Calculated properties

## Ti2LaNaO6 in Amm2
GGA-PBE results
remark: doubtful
hole effective mass m_h* harmonically averaged over directions: 1.349 m₀

## AlBN2 in P3m1, at p = 20 GPa
GGA-PBEsol results
hole effective mass m_h* harmonically averaged over directions: 1.005 m₀

## Zn3CaO4 in Amm2, (010) biaxial strain, ε_∥ = +2%, ε_⊥ = 0
LDA results
remark: doubtful
hole effective mass m_h* harmonically averaged over directions: 0.724 m₀

## Mg4Hf2SiGeN8 in P1
RPBE results
hole effective mass m_h* harmonically averaged over directions: 2.615 m₀

## TaScPb2O6 in P4/mmm
GGA-PBEsol results
remark: doubtful
hole effective mass m_h* harmonically averaged over directions: 0.487 m₀

## Zn6Te5S in P31m
LDA results
hole effective mass m_h* harmonically averaged over directions: 0.241 m₀

## ordered Cd0.75Zn0.25Se in Pm
LDA results
hole effective mass m_h* harmonically averaged over directions: 0.158 m₀
isotropic shear modulus μ (Hill approximation): 18.65 GPa
E_VRH: 50.61 GPa
ν_VRH: 0.357
longitudinal sound velocity v_l (polycrystalline): 3.820 km s⁻¹

## GaAl2SbAs2 in I-4m2, at 2 GPa
r2SCAN+D3(BJ) results
hole effective mass m_h* harmonically averaged over directions: 0.208 m₀

## SnHfS3Se in P3m1, uniaxial strain ∥ [1-100]: -1.2%
r2SCAN+rVV10 results
hole effective mass m_h* harmonically averaged over directions: 0.332 m₀

## SnSi2O6 in C2, on the lattice of Si2GeO6
r²SCAN results
remark: doubtful
hole effective mass m_h* harmonically averaged over directions: 2.546 m₀

## YTaO4 in P21, +1.12% shear strain between [001] and [010]
GGA-PBE results
hole effective mass m_h* harmonically averaged over directions: 1.857 m₀

## wurtzite ZnO in P63mc
GGA-PBEsol results
hole effective mass m_h* harmonically averaged over directions: 0.389 m₀
isotropic shear modulus μ (Hill approximation): 40.72 GPa
E_VRH: 111.8 GPa
C11: 204.7 GPa
C12: 124.4 GPa
measured: hole mass 0.59 m_e (wurtzite), shear modulus 45.5 GPa (298 K, isotropic average from single-crystal elastic constants), Young's modulus 122 GPa (hexagonal, 293 K, polycrystal average from single-crystal data), C11 209 GPa (single crystal), C12 121.1 GPa (single crystal, 300 K)